We ran PBEsol+DMFT on GeMoSi (space group P3212, #153) ((0001) in-plane biaxial strain of +1.5%) and found that its calculated band gap is 0.00 eV.

When xenotime-type LuO4P is calculated with optB88-vdW, the volume is 11.6 Å³ per atom. Experiment gives LuO4P (I41/amd) a volume of 11.44 Å³/atom (298 K, diffraction).